{"formula": "RbAuO2", "sg": "Cmcm", "case": "+0.8% biaxial strain in the (001) plane", "xc": "LDA", "calculated smallest valence-to-conduction band gap at the same k-point [eV]": 1.895}
{"formula": "cassiterite (tin dioxide)", "case": "+2% uniaxial strain along [001]", "xc": "HSE06@PBE", "calculated smallest valence-to-conduction band gap at the same k-point [eV]": 2.581, "experiment": "unstrained SnO2 (P42/mnm): band gap 3.5 eV (approximate)"}
{"formula": "molybdite (molybdenum trioxide)", "case": "+2% uniaxial strain along [100]", "xc": "rev-vdW-DF2", "calculated smallest valence-to-conduction band gap at the same k-point [eV]": 2.593, "experiment": "MoO3 (orthorhombic alpha-MoO3, Pnma): smallest direct gap 3.2 eV (nanostructure, diffuse reflectance spectroscopy)"}
{"formula": "InGa3O6", "sg": "R3", "case": "+3% biaxial strain in the (0001) plane", "xc": "PBE", "calculated smallest valence-to-conduction band gap at the same k-point [eV]": 2.123, "experiment": "In0.5Ga1.5O3 (alloy, monoclinic beta-Ga2O3 type (dominant), C2/m): band gap 4.55 eV (film)"}